Computed values

[r2SCAN] PtNi2Y6 in Immm: ξ_clean = 248 nm, London magnetic penetration depth of the defect-free crystal from r2SCAN = 155 nm, electron–phonon coupling constant times mean square phonon energy in r2SCAN = 76 meV², Allen-Dynes logarithmic average frequency ωln calculated with the r2SCAN functional = 10.0 meV
[a photodiode's simulation (drift-diffusion, with HSE06's gap and AMSET on r2SCAN's bands)] Na3BiO4 in P2/c: photodiode f_3dB = 2.24 GHz, efficiency-bandwidth product = 2.24 GHz, saturation current density J_sat = 123.9 A/cm², quantum efficiency at a wavelength of 248 nm = 100 %
[r2SCAN] Au2Mg3Sc in Pmc21: ΔEf = -0.6 eV atom⁻¹
[HSE06] PtCa4O6 in R-3c: computed E_gap = 4.2 eV
[linear response in r2SCAN] Zr5HfN5 in C2/m: electron-phonon coupling strength = 0.61
[HSE06] CaInON in Pca21: computed lowest direct bandgap = 2.06 eV, computed E_gap with SO coupling = 2.02 eV, ρ = 4.63 g/cm3, E_hull (compound itself excluded from the hull) = 195 meV atom⁻¹
[r2SCAN] CdAg2GeO4 in I-4, (100) slab (remark: perhaps lowered by a distortion): surface energy σ = 0.6 J/m^2
[HSE06] ilmenite KSbO3: computed E_gap = 4.4 eV
[r2SCAN] Ga2SrAs2 in P2/m, (210) slab: surface energy σ = 0.5 J/m^2
[strained cells' levels (r2SCAN, without spin-orbit coupling)] SnMg2SiP4 in I-4: electron deformation potential = 2.0 eV
[Boltzmann equation in the hybrid HSE06] YAlN2 in Pmc21: fractional contribution of the wave-like channel to κph at T = 300 K (BTE, HSE06 force constants) = 0.62 %, ratio of κL along the most conductive direction to that along the least conductive at 300 K (Boltzmann transport, HSE06) = 2.54, LTC in the most thermally resistive direction at 300 K from the phonon Boltzmann equation at the HSE06 level = 12.16 W/(m K), avg. phonon linewidth/frequency (300 K, BTE, HSE06) = 1.00 %, directionally averaged HSE06 κL at 300 K = 21.7 W/(m K)
[r2SCAN+rVV10] SnLi2S3 in Cc: volume = 22 Å³ per atom; vs experiment: SnLi2S3 (C2/c): volume 18.06 Å³/atom (296 K, diffraction)
[r2SCAN] KPt2Ge2 in C2/c: ΔEf = -0.5 eV atom⁻¹
[Meep, on r2SCAN] Bi3Y4Te in I4/mmm: polarization extinction ratio (PER) of the wire grid at 365 nm = 28.2 dB, WGP transmittance at 365 nm = 65 %
[r2SCAN+U] Li4Ni3Mn(PO4)4 in Pm (remark: without LO-TO splitting): highest Γ-point phonon frequency = 1137 cm^-1
[the Boltzmann equation for a metal (r2SCAN, scaled by Ziman's formula, with PBEsol's spin-orbit correction)] rock-salt YBi in Fm-3m: phonon-limited resistivity at 77 K from the Ziman formula (r2SCAN, including any spin-orbit correction) = 6.01 μΩ·cm
[HSEsol] Ga2GeS in I-42d: computed lowest direct bandgap = 1.61 eV, ρ = 4.69 g/cm3, E_hull (compound itself excluded from the hull) = 20 meV atom⁻¹
[r2SCAN+U] PtCu2Y2Sr2BaO10 in Cm (remark: without LO-TO splitting): highest Γ-point phonon frequency = 652 cm^-1
[HSE06] CuCdGaS3 in C2221: low-frequency dielectric constant = 9
[r2SCAN] TaHfC2 in R-3m: r.m.s. velocity on the Fermi surface = 8.30 10⁵ m/s, a-axis plasma frequency = 6.31 eV, plasma energy along the b direction = 6.31 eV, c-axis plasma frequency = 6.66 eV
[AMSET without the carriers' screening of phonons (r2SCAN's bands fitted to HSE06's, with spin-orbit coupling)] RuSi2 in Cmce: Fröhlich scattering fraction for electrons in the impurity-free crystal at 300 K = 97 %, best-to-worst-axis S²σ ratio at 300 K from AMSET, at the electron concentration that maximizes the best-axis S²σ = 3.7, maximum n-type power factor along the best axis at 300 K (AMSET) = 21.0 μW/(cm K²), electrical conductivity σ calculated with AMSET for 10¹⁹ cm⁻³ electron doping at 300 K = 254 S/cm, μe (n = 10¹⁹ cm⁻³, 300 K, AMSET) = 158 cm² V⁻¹ s⁻¹
[r2SCAN+rVV10] Ba3Si4P6 in P21/m, (001) slab: surface energy σ = 0.8 J/m^2
[r2SCAN] NiMgTe2 in P-3m1: net spin moment = 0.0 Bohr magnetons per atom
[r2SCAN] Ni4Ca3Si4 in I-43m, (110) slab, treated as non-magnetic: surface energy σ = 1.3 J/m^2
[rev-vdW-DF2] CsAu3Se2 in P-3m1: computed lowest direct bandgap = 2.03 eV
[r2SCAN] Hf2Co in Fd-3m, (331) surface, no spin: surface energy σ = 2.1 J/m^2
[r2SCAN+rVV10] Ni4RbAs3 in P4/mmm: hyperbolic bandwidth = 0.62 eV, C* = 17, CIE 1976 lightness (L*) = 79, redness (a*) = 1, color coordinate b* = 17, smallest principal value of ħω_p = 0.74 eV
[r2SCAN+rVV10] SnHg2SiAs4 in I-4: volume = 26 Å³ per atom
[r2SCAN+U] Mn2Ge3O8 in C2/m: mean sound velocity (Debye average) = 3.46 km s⁻¹, max. P-wave velocity VP over all directions = 7.95 km s⁻¹, minimum sound velocity over all directions = 2.02 km s⁻¹, polycrystalline specific acoustic impedance ρv_L = 36.2 MRayl, minimum lattice thermal conductivity at 300 K (Cahill model) = 1.22 W/(m K)
[r2SCAN with the gap of HSE06, with independent particles] Cu2Mn3O8 in C2/m: k (film, λ = 365 nm) = 0.40, 365 nm refractive index (RI) of the film = 2.94
[r2SCAN] YAlCO in P63mc: maximum eigenvalue of the hole effective-mass tensor = 3.37 m_0, separation ΔE between the top valence band and the next lower band at the hole band edge = 0.00 eV, minimum splitting between the top two valence bands near the VBM = 0.00 eV, energy separation between the VBM and the opposite-spin valence band edge = 0.00 eV
[PBEsol] HgRhHf4 in P4/mmm: net spin moment = 0.0 Bohr magnetons per atom